First-principles data

| Crystal | Symmetry | System | expt. | Method | Result |
|---|---|---|---|---|---|
| KNaCdTe2 | Pnma | - | - | HSE06 | calculated minimum direct band gap 2.10 eV |
| Ca2Y6Th2Sc2C15 | P2/m | - | - | PBEsol | total magnetic moment per atom 0.0 Bohr magnetons per atom |
| copper(I) orthovanadate | I-42m | - | optical gap = 1.17 eV (roughly, at an unstated temperature, by diffuse reflectance, on a powder) | PBE0 | calculated band gap Eg 2.5 eV |
| PbCdI4 (lead cadmium iodide) | P21/c | (0 1 0) face | - | r2SCAN+rVV10 | E_surf 0.1 J/m2 |